compound	space group	system	functional	remark	result	experiment
LiUO3	R-3c	-	HSE06	-	magnetic moment per atom 0.20 μ_B/atom	-
TaFe2Al	P4/mmm	-	PBEsol	-	calculated band gap 0.00 eV	-
Ti2Co	I4/mmm	uniaxially strained by -1.2% along [110]	r2SCAN	-	volume 14.4 Å3/atom	unstrained Ti2Co (Fd-3m): volume 12.70 Å³/atom (diffraction)
C14H8Se2	P2_1/c	-	DD-r²SCANH	-	calculated band gap 4.21 eV	-
Fe2Co3Pd2	C2/m	-	r2SCAN	-	magnetic moment per atom 1.71 μ_B/atom	-
Ba2Lu2O5	C2/m	-	RS-DDH	-	calculated min. direct gap 5.416 eV; median optical transition energy E_med 10.89 eV	-
Mn2S3	R-3c	under an applied pressure of 3 GPa	mBEEF	-	magnetic moment per atom 0.00 μ_B/atom	-
CaMgZnSi2	I-4m2	-	HSE06	without LO-TO splitting	highest phonon wavenumber at q = 0 (without LO–TO splitting) 437 1/cm	-
SrZnSi	P-6m2	-	MACE-MPA-0 (machine-learned potential)	-	formation enthalpy -0.42 eV/atom	-
MnGeI4	C2/m	-	r²SCAN+rVV10	doubtful	electron effective mass 1.27 m₀	-
SiP	R3m	-	B1WC	-	calculated min. direct gap 2.792 eV	SiP (Cmc21): band gap 1.71 eV
LiCu3	Pm-3m	-	RPA@r²SCAN	-	formation enthalpy -0.02 eV/atom	-